With r2SCAN+D3(BJ), we obtain for ordered SnSe1.25S0.75 [Cm] (-1% strain applied along the [100] axis) a me* of 0.34 mₑ.

With PBEsol, we obtain for Ge2SbGaTe5 [P3m1] (at 1 GPa) a near-Fermi-level density of states (DOS, window half-width ≈ 0.2 eV) of 0.285 states/eV per atom.

Calculations on TiO2 (titanium dioxide) [P6222] with PBEsol yield a cell volume per atom of 19.7 Å³ per atom. Measurements on TiO2 (P42/mnm) find a volume of 10.41 Å³/atom (diffraction).

With r²SCAN, we obtain for a nanosheet of CdTeMoO6 a conduction band minimum below the vacuum level of 4.74 eV.